First-principles data

Q: What does r²SCAN give for cubic GaCoCr4S8 in F-43m, No. 216?
A: The highest spin moment of any atom is 2.830 μB.

Q: What does r²SCAN give for monoclinic MnTi2S6 in C2/m, No. 12?
A: The highest spin moment of any atom is 3.048 μB.

Task: estimate the PBEsol result for a (10-11)-oriented hexagonal gadox surface (11.8 Å slab).
Answer: highest spin moment of any atom 6.853 μB

Q: What does PBEsol give for triclinic MnCu4Si2S7 in P1, No. 1?
A: The highest spin moment of any atom is 4.014 μB.

Q: What does LDA give for monoclinic MnMgF4 in P21/c, No. 14?
A: The highest spin moment of any atom is 4.848 μB.

Q: What does r²SCAN+D3(BJ) give for neutral V_{P} (site 3 of 8) in rhombohedral ordered In0.375Al0.625P in R3m, No. 160 (periodic cell with 48 atoms)?
A: The highest spin moment of any atom is 0.091 μB.

Task: estimate the r²SCAN result for neutral V_{F} (site 1 of 2) in rhombohedral CoMgLi2F6 in R3, No. 146 (periodic cell with 40 atoms) (remark: doubtful: the cell's symmetry or starting geometry may have kept it from a lower structure).
Answer: highest spin moment of any atom 2.606 μB

Q: What does PBEsol give for Lu_{Hf} in tetragonal HfBa2O4 in I4/mmm, No. 139 (1/5 substitution)?
A: The highest spin moment of any atom is 0.176 μB.

Task: estimate the MS-PBEl result for orthorhombic CuPdMgO4 in Imma, No. 74.
Answer: highest spin moment of any atom 0.662 μB

Task: estimate the r²SCAN result for the (0001) surface of NpBr3 in P63/m (4.4 Å film).
Answer: highest spin moment of any atom 3.951 μB

Q: What does N12 give for a (100)-oriented orthorhombic H2MnOCl2 surface in Pnma, No. 62 (8.9 Å slab)?
A: The highest spin moment of any atom is 4.435 μB.

Task: estimate the HSE06+D3(BJ) result for Hf2VSe3Te3 in Cm.
Answer: highest spin moment of any atom 1.856 μB

Task: estimate the r²SCAN result for neutral V_{Ir} in monoclinic IrK2O4 in C2/m, No. 12 (periodic cell with 28 atoms) (remark: doubtful: differences from other cells or methods may come from unequal k-meshes, smearings or other settings).
Answer: highest spin moment of any atom 0.979 μB

Task: estimate the WC result for double perovskite WNiCa2O6.
Answer: highest spin moment of any atom 1.549 μB
Measurements on it find an ordered moment of 1.94 μB (for Ni, 10 K, neutron powder diffraction).

Task: estimate the LAK result for trigonal Mn2CdBr6 in P-31m, No. 162.
Answer: highest spin moment of any atom 4.520 μB

Task: estimate the HSE06 result for monoclinic europium tantalate (EuTaO4) in C2/c, No. 15.
Answer: highest spin moment of any atom 5.962 μB

Task: estimate the v2-sregTM result for a sheet of VSe2 in Cmce (2 layers).
Answer: highest spin moment of any atom 1.028 μB

Q: What does PBEsol+SOC give for Hg_{Ag} in cubic FeAgRb2F6 in Fm-3m, No. 225 (1/4 substitution) (remark: not the ground state)?
A: The highest spin moment of any atom is 4.085 μB and the max. abs. orbital moment on a single atom is 0.057 μB.

Task: estimate the r²SCAN result for Rh_{Sn} in ilmenite cadmium metastannate (1/8 substitution) (remark: doubtful: the run may have ended in a false, metastable or unconverged electronic or spin state).
Answer: highest spin moment of any atom 0.546 μB

Q: What does r²SCAN give for a (001)-oriented orthorhombic CuAgF3 surface in Pnma, No. 62 (8.3 Å slab)?
A: The highest spin moment of any atom is 0.780 μB.

Q: What does r²SCAN give for tetragonal copper cobalt tin selenide (Cu2CoSnSe4) in I-42m, No. 121?
A: The highest spin moment of any atom is 2.312 μB.

Task: estimate the HSE06 result for As_{Si} (site 1 of 4) in trigonal ordered Ge0.75Si0.25 in P3m1, No. 156 (1/12 substitution).
Answer: highest spin moment of any atom 0.070 μB

Q: What does PBEsol give for the (110) surface of TiVCoAl in F-43m (10.5 Å film)?
A: The highest spin moment of any atom is 2.056 μB.

Task: estimate the HSE06 result for the (100) surface of TiMnO4 in I-4m2 (7.4 Å film).
Answer: highest spin moment of any atom 2.531 μB

Q: What does HSE06+D3(BJ) give for a sheet of MgV2Cl6 in C2/m (1 layer) (remark: not the ground state)?
A: The highest spin moment of any atom is 2.643 μB.

Q: What does r²SCAN+D4 give for triclinic CuRb4Si2O7 in P-1, No. 2?
A: The highest spin moment of any atom is 0.617 μB.

Q: What does r²SCAN give for cubic HfMnF6 in Fm-3m, No. 225?
A: The highest spin moment of any atom is 4.450 μB.

Task: estimate the LDA result for tetragonal MnY2AsO8 in I-4m2, No. 119.
Answer: highest spin moment of any atom 1.643 μB

Q: What does rev-vdW-DF2 give for As_{Mg} in pyrite-type magnesium dioxide (1/16 substitution) (remark: doubtful: the cell's symmetry or starting geometry may have kept it from a lower structure)?
A: The highest spin moment of any atom is 0.062 μB.

Q: What does HISS give for H_{O} in scheelite-type strontium molybdate(VI) (dopant: H, 12.5%) (remark: doubtful: differences from other cells or methods may come from unequal k-meshes, smearings or other settings)?
A: The highest spin moment of any atom is 0.490 μB.

Q: What does EV93 give for monoclinic NiMnLa2O6?
A: The highest spin moment of any atom is 2.888 μB.
Experiment gives NiMnLa2O6 (double perovskite) an ordered moment of 3 μB (ceramic, for Mn, neutron diffraction).

Task: estimate the r²SCAN result for neutral V_{H} (site 4 of 4) in monoclinic ZnN2H4Te in P21, No. 4 (periodic cell with 32 atoms) (remark: doubtful: differences from other cells or methods may come from unequal k-meshes, smearings or other settings).
Answer: highest spin moment of any atom 0.266 μB